Within rSCAN, Bi [P4/nmm] is found to have an atomic volume of 35 Å^3/atom. In the lab, Bi (R-3m) shows a volume of 35.38 Å³/atom (diffraction).
Within r²SCAN, Cd₃ZnSe₄ (cadmium zinc selenide) [No. 166] is found to have an atomic volume of 22 Å^3/atom.
Within PBEsol, CdGa₂GeN₄ [No. 82] (+1.5% equibiaxial strain in (001)) is found to have an atomic volume of 12 Å^3/atom.
Within r²SCAN, PbSi₄ (lead silicide) [No. 160] is found to have an atomic volume of 24 Å^3/atom.
Within PET-MAD-S 1.6 (machine-learned potential), PbSi₇C₈ [No. 156] (+0.75% uniaxial deformation along [0001]) is found to have an atomic volume of 11 Å^3/atom.
the In-Al compound In₂Al₅ [No. 12] was studied in PET-OMAD-S (machine-learned potential), where its atomic volume equals 19 Å^3/atom.
Within optB86b-vdW, hexagonal-diamond germanium (-2.4% equibiaxial strain in (101̄0)) is found to have an atomic volume of 23 Å^3/atom. As measured, unstrained Ge (Fd-3m) has a volume of 22.63 Å³/atom (298 K, diffraction).
Within PET-OMAD-S+D3(BJ) (machine-learned potential), sodium tetrahydroxoborate [No. 14] (1 GPa) is found to have an atomic volume of 8 Å^3/atom. In experiments on NaH4BO4 (P21/c) at ambient pressure, the volume is 8.88 Å³/atom (diffraction).
B20 cobalt monosilicide (-3% uniaxial deformation along [110]) was studied in GFN1-xTB (tight binding), where its atomic volume equals 11 Å^3/atom.
Within rigid-ion Morse (force field), Zr3TiO8 [Amm2] (remark: doubtful) is found to have an atomic volume of 11 Å^3/atom.
zinc indate [No. 62] (+2.4% uniaxial deformation along [100]) was studied in MACE-MPA-0 (machine-learned potential), where its atomic volume equals 14 Å^3/atom.
chromium(III) vanadate [No. 113] (-1.2% equibiaxial strain in (100)) was studied in PBE, where its atomic volume equals 10 Å^3/atom. Experimentally, unstrained CrVO4 (Cmcm) has a volume of 11.38 Å³/atom (diffraction).